First-principles data

At the DFT (PBEsol) level, SrRuZnH6 (space group R3m) shows a bulk modulus B_0 of 51 GPa.

At the hybrid DFT (HSE06) level, CuAlSn (space group F-43m) shows a bulk modulus B_0 of 80 GPa.

According to SevenNet-l3i5 (machine-learned potential), Na2SnTeO6 (space group R3) has a bulk modulus B_0 of 67 GPa.

At the PET-OMat-S (machine-learned potential) level, ZnHfN₂ (space group I-42d) shows a bulk modulus B_0 of 137 GPa.

At the PET-OMat-S (machine-learned potential) level, Al4GaP4As (space group Imm2) shows a bulk modulus B_0 of 78 GPa.

At the DFT (PBEsol) level, NiSi (space group Pmmn) shows a bulk modulus B_0 of 190 GPa. As measured, NiSi (Pmmn) has a bulk modulus of 162 GPa (powder, 300 K, diamond anvil cell XRD to 44 GPa).

According to PET-OMat-S (machine-learned potential), MoAl₂Cu (space group Pmmm) has a bulk modulus B_0 of 136 GPa.

At the PET-OMat-S (machine-learned potential) level, ScTiN (space group P-6m2) shows a bulk modulus B_0 of 116 GPa.

According to DFT (PBEsol), Mg₆SnO₈ (space group Fm-3m) has a bulk modulus B_0 of 131 GPa.

At the DFT (PBEsol) level, Y₃Pt₂Zn (space group P4/mmm) shows a bulk modulus B_0 of 98 GPa.

At the PET-OMat-S (machine-learned potential) level, IrGe₂ (space group Fm-3m) shows a bulk modulus B_0 of 146 GPa.

At the PET-OMAD-S (machine-learned potential) level, Hf₃ZrC (space group Pm-3m) shows a bulk modulus B_0 of 133 GPa.

According to PET-OMat-S (machine-learned potential), RhPt₂NiAl₄ (space group Cmmm) has a bulk modulus B_0 of 177 GPa.

According to DFT (PBEsol), Ta₃RuN₄ (space group P-3m1) has a bulk modulus B_0 of 347 GPa.

According to DFT (PBEsol), TaRu₅Al₄ (space group P4/mmm) has a bulk modulus B_0 of 228 GPa.

According to DFT (LDA), TiTaCu₂ (space group Fm-3m) has a bulk modulus B_0 of 189 GPa.

At the DFT (PBEsol) level, Ta₄TiN₅ (space group P-6m2) shows a bulk modulus B_0 of 342 GPa.

At the PET-OMAD-S (machine-learned potential) level, LaRhSn₃ (space group I4mm) shows a bulk modulus B_0 of 81 GPa.

At the PET-OMAD-S (machine-learned potential) level, Ag3Cu2 (space group C2/m) shows a bulk modulus B_0 of 129 GPa.

According to EAM (force field), CoPt₃ (space group I4/mmm) has a bulk modulus B_0 of 286 GPa.

At the MACE-MPA-0 (machine-learned potential) level, Sc3Bi2AgSe8 (space group R3m) shows a bulk modulus B_0 of 43 GPa.

According to DFT (PBEsol), YPt₂Al (space group R-3m) has a bulk modulus B_0 of 118 GPa.

According to MACE-MPA-0 (machine-learned potential), SrAg2Au (space group R3m) has a bulk modulus B_0 of 39 GPa.

According to DFT (PBEsol), B2 ScRu has a bulk modulus B_0 of 157 GPa.

At the DFT (PBEsol) level, PtNi₂Ga₃ (space group P4/mmm) shows a bulk modulus B_0 of 177 GPa.

According to PET-OMat-S (machine-learned potential), TiMoRu₃Ni₃ (space group P4mm) has a bulk modulus B_0 of 226 GPa.

According to PET-OMat-S+D3(BJ) (machine-learned potential), Sr₂PtSe (space group R-3m) has a bulk modulus B_0 of 45 GPa.

At the DFT (PBEsol) level, Ta₃Ir₆CuAu₂ (space group Immm) shows a bulk modulus B_0 of 295 GPa.

According to PET-OMat-S (machine-learned potential), Cd₂AlPN₄ (space group Pmn2₁) has a bulk modulus B_0 of 154 GPa.

At the MACE-MPA-0 (machine-learned potential) level, Hf₂AlB₆ (space group P6/mmm) shows a bulk modulus B_0 of 183 GPa.

According to PET-OMAD-S+D3(BJ) (machine-learned potential), Cs₂Sn₂Br₅Cl (space group Pmc2₁) has a bulk modulus B_0 of 19 GPa.

At the PBEsol+D3 level, Al₂TeSe (space group R3m) shows a bulk modulus B_0 of 32 GPa.